Computed values

Formula	Space group	System	experiment	Functional	Remark	Static dielectric constant
MgCd4Se5	I-4m2	-	-	r2SCAN	-	9.2
Ac2NSeI	C2/m	-	-	r2SCAN	-	13.5
10H-carborundum	P3m1	at 16 GPa	SiC (α, P63mc) at ambient pressure: static permittivity = 9.7 (298 K, DC)	r2SCAN	-	9.7
Mg2CdZn3O6	P3m1	-	-	r2SCAN	-	18.1
BaMgTl2Cl6	R-3	-	-	r2SCAN	-	11.2
RbAgC2	P4/mmm	-	-	r²SCAN+D3(BJ)	-	5.7
Zn4S3Se	Cm	-	-	PBEsol	-	9.2
Li4NBr	R-3m	-	-	PBEsol	-	9.8
Ba3Br2Cl4	Amm2	-	-	r²SCAN+D3(BJ)-ATM	-	12.1
InAl3Ga2N6	Cm	-3% biaxial strain in the (001) plane	-	PBEsol	-	9.5
Mg2Si2PSbAs2	C2	+3% biaxial strain in the (001) plane	-	r2SCAN	doubtful	11.7
calcium titanate-type magnesium aluminium oxide	-	+2.25% uniaxial strain along [100]	unstrained MgAl2O4 (Fd-3m): static permittivity = 7.9 (polycrystal, 96.6% dense, 295 K, Hakki-Coleman microwave resonator)	PBEsol	-	16.9